DFT results

Formula, Space group, Case, Theory, Remark, Result, experiment
NaCaIrH6, F-43m, "neutral H vacancy, 72-atom cell, from the pure elements", r2SCAN meta-GGA, -, formation energy 1.67 eV, -
PdRh₃, P4/mmm, -, DFT (PBEsol), -, ΔHf 0.04 eV atom⁻¹, -
ordered GaP₀.₅Sb₀.₅(110), I4̄2d, t_film = 16.3 Å, DFT-LDA, doubtful: it includes the strain energy of another functional's geometry, surface energy σ 0.80 J/m^2, -
CdZn₃Hg₂S₂Se₄, P1, -, HSE06 hybrid DFT, -, V/N 24.9 Å3/atom, -
AlCoRhRu(112̄0), P3m1, t_film = 8.2 Å, HISS, -, DOS within ~0.2 eV of EF 0.301 states/eV per atom; spin polarization near EF 5.16 %; largest single-site spin moment (m_max) 2.422 Bohr magnetons, -
ordered W₀.₅Mo₀.₅S₁.₅Se₀.₅, -, sheet, rev-vdW-DF2, doubtful, valence band maximum below the vacuum level 5.59 eV, -
YTlSSe, P63mc, "(11-20) surface, 4.0 Å film", HISS, doubtful: it includes the strain energy of another functional's geometry, surface energy σ 0.48 J/m^2, -
CdAg₂GeTeS₃, P1, -, HSE06 hybrid DFT, -, V/N 25.4 Å3/atom, -
AuB, Fmmm, -, MVS, -, DOS within ~0.4 eV of EF 0.250 states/eV per atom, -
Cs2Mg2Zn6As5P, Fmm2, -, DFT (PBEsol), -, calculated energy band gap 0.18 eV, -
Ta₂CuO₆(100), Imm2, t_film = 11.3 Å, r2SCAN meta-GGA, -, valence band maximum below the vacuum level 7.01 eV, -
NbBiO₄, Cmc2₁, -, SevenNet-0 (machine-learned potential), -, V/N 14.6 Å3/atom, NbBiO4 (P-1): volume = 13.55 Å³/atom (diffraction)
ordered GaTe₀.₅S₀.₅, P6₃mc, "sheet, 1-layer", PET-OMat-S+D3(BJ) (machine-learned potential), -, ΔHf -0.38 eV atom⁻¹, -
SnCo₂Mn, Fm3̄m, "arsenic-for-cobalt substitution, 1 in every 16 substituted", DFT (PBEsol), -, DOS within ~0.4 eV of EF 0.480 states/eV per atom; spin polarization near EF 28.34 %; total spin magnetic moment of the cell 40.14 Bohr magnetons; largest single-site spin moment (m_max) 3.203 Bohr magnetons, -
TlPbRbBr₆(112̄0), P312, t_film = 11.3 Å, PBEsol+D3(BJ), doubtful: it includes the strain energy of another functional's geometry, surface energy σ 0.22 J/m^2, -
ordered Sb₂S₀.₅Se₁.₅Te, Cm, "neutral missing antimony atom (site 3 of 4), calculated in a cell of 30 atoms", r²SCAN+D3(BJ), -, average outward relaxation of the first-neighbor shell around the defect 0.084 angstrom; maximum atomic displacement in the host lattice 0.241 angstrom, -
Ga₂MnV₃C₂, P3m1, -, SevenNet-l3i5 (machine-learned potential), -, B0 160 GPa, -
Ag2HgGeSSe3, Cm, "(010) surface, 4.1 Å film", r2SCAN meta-GGA, -, valence band maximum below the vacuum level 6.00 eV, -
Nb₂Zr₃N₅(100), C2/m, t_film = 18.4 Å, r2SCAN meta-GGA, -, calculated energy band gap 0.00 eV, -
stannite CdCu₂GeSe₄, I4̄2m, -, DFT (PBEsol), -, unit-cell parameter a 5.731 angstrom; lattice parameter c 11.02 angstrom, "a = 5.748, c = 11.053 Å (α, stannite type)"
In₂S₃, Cc, -, HSE06 hybrid DFT, -, V/N 26.7 Å3/atom, In2S3 (R-3c): volume = 21.83 Å³/atom (diffraction)
ordered Mn₂Ga₀.₅Al₀.₅(100), Cmmm, t_film = 5.8 Å, HSE06 hybrid DFT, -, workfunction 4.27 eV, -
In₂₅Tl₂Pd₁₈, C2/m, two dopants in close proximity, DFT (PBEsol), -, DOS within ~0.4 eV of EF 0.276 states/eV per atom; pair interaction energy (negative = attractive) -0.019 eV, -
Zn₂Ag₂Sr(100), P4/nmm, t_film = 8.9 Å, optB88-vdW, doubtful, DOS within ~0.2 eV of EF 0.478 states/eV per atom, -